Simulation summary

ordered InTe$_{0.5}$Se$_{0.5}$ (space group P$\bar{6}$m2) | r2SCAN+rVV10 | cell volume per atom: 32.5 Å³/atom
BaBiO2I (space group Cmcm) | r²SCAN | cell volume per atom: 25.6 Å³/atom [measured: volume = 24.69 Å³/atom (diffraction)]
BaNNbO$_2$ (space group P4mm) | r²SCAN | cell volume per atom: 14.7 Å³/atom
Na$_3$O$_3$PSe (space group R3c) | HSE06 | calculated smallest direct gap: 5.09 eV
CsNb2HO5 (space group I41md) | PBE0 | cell volume per atom: 15.9 Å³/atom
CsRbI2 (space group R-3m), temperature: 300 | PET-OMAD, anharmonic (SCPH) (on a structure that the potential relaxed and DFT didn't) | static ω$_{min}$ in the supercell (SCPH, ML potential, T = 300 K): 15 cm-1 | SCPH static frequency of the lowest cell-doubling phonon at 300 K with an MLIP: 20 cm-1 | anharmonicity metric σ$_A$ (MLFF-based SCPH, T = 300 K): 0.47 | F$_{vib}$(300 K, SCPH, MLIP): -115.5 meV atom⁻¹ | dynamical stabilization temperature (SCPH, machine-learned potential): 0.0 K
Ga$_2$Tc$_3$Zr (space group P$\bar{3}$m1) | r²SCAN | maximum local magnetic moment: 0.70 μB | net magnetization: 0.27 T | abs(P(E$_F$)): 19 % | E(lowest non-FM order) − E(FM): 14.6 meV per magnetic atom
KHf3P4 (space group R-3m) | r²SCAN | enthalpy of formation: -1.19 eV per atom
AsTiZr (space group I4/mmm) | PBEsol | electrical resistivity due to phonon scattering at 300 K along the least resistive direction: 15.67 μΩ cm | electrical resistivity anisotropy ratio (max/min): 3.81 | resistivity of a square wire of width 8 nm at 300 K: 32.6 μΩ cm
BaFe$_2$S$_4$ (space group Imm2) | r2SCAN+rVV10 | maximum local magnetic moment: 3.10 μB | net magnetization: 0.00 T | E(lowest non-FM order) − E(FM): -504 meV per magnetic atom
CCl$_2$Hf$_2$In$_2$ (space group R$\bar{3}$m) | r2SCAN+rVV10 | cell volume per atom: 21.8 Å³/atom
NaO$_6$SbTe (space group P312) | r²SCAN | enthalpy of formation: -1.47 eV per atom
Ir$_3$Lu$_2$Sc (space group P$\bar{3}$m1) | anisotropic Eliashberg theory in PBEsol | T$_c$ (aniso. Eliashberg): 0.0 K
BiNaO$_6$Ti$_2$ (space group Amm2) | r²SCAN | energy relative to the most stable decomposition products: -2 meV atom⁻¹
Ba$_2$NbO$_6$Tl (space group I4/m) | r²SCAN | enthalpy of formation: -2.60 eV per atom
O$_7$Pb$_2$Ta$_2$ (space group Cmc2$_1$) | HSE06 | cell volume per atom: 14.2 Å³/atom
BaMo$_3$N$_6$ (space group P6$_3$22) | r²SCAN | density ρ: 5.70 g cm⁻³ | E$_{coh}$ per atom: 5.14 eV per atom | DOS at the Fermi level: 0.81 per eV per atom
Mg$_7$N$_3$O$_5$Ta (space group P4mm) | r2SCAN+rVV10 | enthalpy of formation: -2.38 eV per atom
MgN$_2$Sn (space group I$\bar{4}$2d) | an optimally tuned hybrid (PBE-based, with a spin-orbit correction) | calculated optimally tuned hybrid-functional separation between the lowest direct gap and the fundamental gap: 0.00 eV
ClNbO$_7$W (space group P$\bar{1}$) | r2SCAN+rVV10 | magnetic moment: 0.00 μ_B/atom
Sc(SCN)S (space group P21/m) | r2SCAN+rVV10 | density ρ: 2.25 g cm⁻³ | E$_{coh}$ per atom: 5.52 eV per atom
SnTa2O6 (space group C2/c) | HSE06 | calculated band gap: 3.06 eV
Ga$_2$GeS$_5$ (space group Cm) | r²SCAN | density ρ: 3.50 g cm⁻³ | energy relative to the most stable decomposition products: 151 meV atom⁻¹
Mo$_3$Ti$_4$Zn (space group P4mm) | r²SCAN (remark: the magnetic order is undecided) | magnetic moment: 0.16 μ_B/atom